We ran HSE06+D3(BJ) on triclinic RhO2F6 in P-1, #2 and found that its net moment is 0.1 μB/atom.
When tetragonal MgCeSn in I4/mmm, #139 is calculated with LDA+SOC, the net moment is 0.3 μB/atom.
We ran DFT (LDA) on tetragonal Co4NiPd3Si4 in I-42m, #121 (using the Pt4NiPd3Si4 cell parameters) and found that its net moment is 0.2 μB/atom.
When Heusler MnPd2Ge is calculated with DFT (r2SCAN), the net moment is 1.1 μB/atom. When it is measured, the saturation moment per atom is 0.8 μB (L2_1, additional phase present).
When orthorhombic Ta4Nb4CoRu in Cmmm, #65 is calculated with DFT (LDA), the net moment is 0.0 μB/atom.
When tetragonal SrMn2C2 in I4/mmm, #139 is calculated with DFT (PBEsol) (remark: doubtful: it relaxed to a cell whose proportions differ from the given one's by over 8%), the net moment is 0.3 μB/atom.
When tetragonal ZrTiCo6Al4 in I4/mmm, #139 is calculated with DFT (PBEsol), the net moment is 0.1 μB/atom.
We ran BEEF-vdW on VSeTe in C2/m and found that its net moment is 0.3 μB/atom.
We ran DFT (PBEsol) on trigonal BaCoSiO6 in P312, #149 (using the BaIrSiO6 cell parameters) and found that its net moment is 0.3 μB/atom.
We ran DFT (PBEsol) on orthorhombic Sr2IrRuFe2Ge4 in C222, #21 and found that its net moment is 0.2 μB/atom.
We ran DFT (r2SCAN) on Ni3TeO6-type ScSbMn2O6 (remark: not the ground state) and found that its net moment is 1.0 μB/atom.
When tetragonal BaCrNiAs2 in I-4m2, #119 (at 12 GPa) is calculated with DFT (r2SCAN), the net moment is 0.4 μB/atom.
We ran DFT (r2SCAN) on orthorhombic Cu2MnSiSe4 in Fmm2, #42 and found that its net moment is 0.0 μB/atom.
When FeCo4Mn in P6/mmm (+1.2% uniaxial strain along [0001]) is calculated with DFT (r2SCAN) (remark: doubtful), the net moment is 1.0 μB/atom.
We ran DFT (PBEsol) on Co4AlGa2Ge in Pmmm and found that its net moment is 0.2 μB/atom.
When trigonal TiZr2MoN4 in P3m1, #156 is calculated with DFT (PBEsol), the net moment is 0.0 μB/atom.
We ran hybrid DFT (HSE06) on tetragonal Fe2Ni3Pt in P4/mmm, #123 (remark: doubtful: it relaxed to a cell whose proportions differ from the given one's by over 8%) and found that its net moment is 1.6 μB/atom.
We ran DFT (r2SCAN) on tetragonal Sr2FeO2F2 in I4/mmm, #139 and found that its net moment is 0.5 μB/atom.
When cubic NbCo2Zn in Fm-3m, #225 is calculated with DFT (LDA), the net moment is 0.0 μB/atom.
We ran BLYP+U on tetragonal iron(III) arsenate (FeAsO4) in I41md, #109 and found that its net moment is 0.8 μB/atom.
When rhombohedral CdCo3O4 in R-3m, #166 is calculated with DFT (PBEsol) (remark: not the ground state), the net moment is 1.1 μB/atom.
We ran DFT (LDA) on NbMoCu6 in P4/mmm (on the lattice of NbMoAl6) and found that its net moment is 0.1 μB/atom.
When rhombohedral LiFePb2O6 in R3, #146 is calculated with DFT (PBEsol), the net moment is 0.1 μB/atom.
We ran PBEsol+SOC on rhombohedral La2InFeO6 in R-3, #148 (remark: not the ground state) and found that its net moment is 0.5 μB/atom.
We ran r2SCAN+rVV10 on cubic chromium diselenide (CrSe2) in Pa-3, #205 (using the CrS2 cell parameters) and found that its net moment is 0.7 μB/atom.
We ran r2SCAN+rVV10 on RuNiGe in P4/nmm and found that its net moment is 0.5 μB/atom.
We ran DFT (LDA) on tetragonal dicobalt boride (Co2B) in I4/mcm, #140 (under biaxial strain of +0.8% in the (001) plane) and found that its net moment is 0.6 μB/atom. Experimentally, unstrained Co2B (I4/mcm) has a saturation moment per atom of 0.5222 μB (single crystal, easy-axis spontaneous magnetization from Arrott-Belov plots).
We ran AM05 on Co3RuPd4Si4 in I-42m and found that its net moment is 0.2 μB/atom.
We ran rVV10 on 1T-VS2 in P-3m1 and found that its net moment is 0.2 μB/atom.
We ran HISS on Pb2MnI6 in P-31m and found that its net moment is 0.6 μB/atom.
We ran hybrid DFT (HSE06) on monoclinic Au8Mn3Cu in C2/m, #12 and found that its net moment is 1.1 μB/atom.
When tetragonal LaCo2Sn2B in P4/mmm, #123 is calculated with AM05, the net moment is 0.3 μB/atom.